First-principles data

| Compound | Space group | Case | Functional | Result | lab value |
|---|---|---|---|---|---|
| Y3Te2S2 | C2/m | (31-1) surface | r2SCAN+rVV10 | workfunction 3.58 eV | - |
| LaAgIn5 | P4/mmm | - | PBEsol | formation energy per atom -0.32 eV per atom | - |
| AgIn2Se4 | No. 82 | - | r2SCAN+rVV10 | intraband plasma frequency for a-axis polarisation 2.39 eV; ωp,b 2.39 eV; plasma frequency for light polarized along c 2.54 eV; maximum plasma frequency over all directions 2.54 eV | - |
| Sr2MgOsO6 | No. 87 | - | r2SCAN | difference in %R between polarizations (λ = 633 nm) 0 points; average interband ε2 from 800 to 2500 nm 0.3; spectrally averaged (700–1350 nm) volume-normalised absorption of a small nanosphere in water 1.07 μm² per μm³; spectrally averaged (400–700 nm) volume-normalised absorption of a small nanosphere in water 3.9 μm² per μm³ | - |
| Cd2BeTe3 | No. 36 | - | r2SCAN | density 5.62 g/cm^3; energy relative to competing phases 17 meV atom⁻¹; atomisation energy per atom 2.64 eV per atom | - |
| AuSe4S2Br2 | No. 2 | - | r2SCAN | ΔE (1st peak − 1st inflection point) 0.6 eV | - |
| tetragonal zircon bismuth vanadium tetraoxide | - | element: Bi | r2SCAN, harmonic | lowest zone-centre optical mode frequency calculated with r2SCAN (negative if imaginary) 65 cm^-1; frequency of the top phonon branch at Γ at the r2SCAN level, ignoring LO-TO splitting 877 cm^-1; min. cell-doubling phonon freq. (r2SCAN, imaginary as negative) 32 cm^-1; frequency of the most unstable phonon mode from r2SCAN (negative, or 0 if all modes are stable) 0 cm^-1; highest r2SCAN phonon frequency 930 cm^-1; avg. phonon freq. (DFT, r2SCAN) 342 cm^-1 | highest zone-centre phonon = 858 cm⁻¹ (Raman) |
| La2(CN2)3 | No. 12 | - | Slack's formula on r2SCAN's elastic constants | phonon thermal conductivity at room temperature (Slack model) 1.7 W/(m·K) | - |
| BaSiO3 | R-3m | temperature: 300, mass of: Si, mass: 72.6 | Boltzmann equation in r2SCAN, with Si's mass set to 72.6 | off-diagonal share of the phonon thermal conductivity at room temperature from r2SCAN Boltzmann transport with one atomic species assigned a different mass 14.58 %; 4-phonon to total scattering rate ratio τ_4ph⁻¹/τ_tot⁻¹ for heat-carrying modes with one element's mass rescaled (phonon BTE, r2SCAN, 300 K) 6.8 %; mean free path above which phonons carry half of the heat at room temperature (Boltzmann transport equation, r²SCAN, altered mass for one element) 19.6 nm; BTE-calculated LTC along the a axis at room temperature using r2SCAN with one element assigned a different mass 2.95 W/(m·K); phonon thermal conductivity along the b axis at room temperature from r²SCAN Boltzmann transport calculations with the mass of one atomic species modified 2.95 W/(m·K); c-axis lattice thermal conductivity at room temperature from the Boltzmann transport equation in r2SCAN with the atomic mass of one element altered 4.00 W/(m·K) | - |
| Ag2CdSiSeS3 | No. 7 | - | HSE06 | computed bandgap 2.40 eV | - |
| Nb3B4 | Immm | (001) surface | r2SCAN | γ_surf 3.22 J m⁻² | - |
| Tb3GaTe2 | No. 71 | - | r2SCAN | V/N 28.4 Å3/atom | - |
| LaNiSi2 | No. 63 | - | r2SCAN | formation energy per atom -0.83 eV per atom | - |
| Ti5P3 | No. 62 | - | r2SCAN | density 4.70 g/cm^3; energy relative to competing phases 22 meV atom⁻¹; atomisation energy per atom 5.42 eV per atom; density of states at the Fermi level 0.56 per eV per atom | Ti5P3 (P63/mcm): density = 4.69 g/cm³ (crystal or theoretical maximum density) |
| double perovskite strontium aluminum tantalate | - | - | r2SCANh, of the electrons alone, at long wavelengths | optical birefringence 0.000; RI 1.967 | - |
| Ca3AuSn3 | C2/m | - | r2SCAN | density 5.79 g/cm^3; energy relative to competing phases 0 meV atom⁻¹; atomisation energy per atom 3.55 eV per atom; density of states at the Fermi level 0.24 per eV per atom | - |